| Formula | Space group | Case | Method | Result | experiment |
|---|---|---|---|---|---|
| AuMgN | F-43m, #216 | - | LAK | cell volume per atom 15 Å³/atom | - |
| zinc-blende HgSe | - | +2.4% biaxial strain in (111), no Poisson relaxation | GGA-PBE | mean nearest-neighbor separation 2.740 Å; shortest Hg–neighbor distance in the first coordination shell 2.740 Å; maximum first-shell bond length around mercury 2.759 Å | - |
| Zr2S3Se | P3m1 | on the lattice of Sn2S3Se | PBE+D3(BJ) | mean nearest-neighbor separation 2.584 Å; average nearest-neighbor distance at the 6-coordinate Zr site 2.596 Å | - |
| FeNi | R-3m, #166 | - | GGA-PBEsol | total magnetic moment per atom 1.5 μB per atom | Fe0.5Ni0.5 (alloy, Fm-3m): saturation moment per atom 1.65 μB (magnetisation) |